We ran DFT (PBE) on Nb2PI2 (space group P-3m1) and found that its atomic volume is 27.4 Å^3/atom. When SnS (Fm-3m) is measured, the volume is 24.39 Å³/atom (diffraction). We ran DFT (r2SCAN) on rock-salt tin(II) sulfide (space group Fm-3m) and found that its atomic volume is 24.5 Å^3/atom. When BaPd2Cd3 (space group P6/mmm) (no spin) is calculated with DFT (r2SCAN), the atomic volume is 23.3 Å^3/atom. When NaHS (space group R3m) is calculated with DFT (r2SCAN), the atomic volume is 17.1 Å^3/atom. When Li4AgB4 (space group P-3m1) is calculated with DFT (r2SCAN), the atomic volume is 11.8 Å^3/atom. When TlScTe2 (space group P63/mmc) is calculated with r²SCAN+rVV10, the atomic volume is 31.5 Å^3/atom. When Al3Re6Ti2V (space group Immm) is calculated with DFT (r2SCAN), the atomic volume is 14.4 Å^3/atom. We ran DFT (r2SCAN) on Br4CdLu2O2 (space group P-3m1) and found that its atomic volume is 23.5 Å^3/atom. We ran r²SCAN+D4 on AgNb2Se4 (space group P3m1) and found that its atomic volume is 21.5 Å^3/atom. As measured, K4SrU3O12 (Im-3m) has a volume of 16.23 Å³/atom (diffraction). When K4SrU3O12 (space group Im-3m) is calculated with r²SCAN+rVV10, the atomic volume is 16.3 Å^3/atom. In the lab, IInTe (P21/c) shows a volume of 38.96 Å³/atom (diffraction). When IInTe (space group P63mc) is calculated with r²SCAN+rVV10, the atomic volume is 39.7 Å^3/atom. We ran r²SCAN+rVV10 on Fe2SeS2 (space group Imm2) and found that its atomic volume is 21.3 Å^3/atom. We ran r²SCAN+U on CdNiO2 (space group Fd-3m) and found that its atomic volume is 11.0 Å^3/atom. When BaBeCl4 (space group I41/a) is calculated with r²SCAN+rVV10, the atomic volume is 25.1 Å^3/atom. Measurements on AlCu (C2/m) find a volume of 14.03 Å³/atom (diffraction). We ran DFT (PBEsol) on AlCu (space group Pm-3m) and found that its atomic volume is 12.9 Å^3/atom. We ran r²SCAN+rVV10 on SrCa2Bi2 (space group P-3m1) and found that its atomic volume is 37.6 Å^3/atom.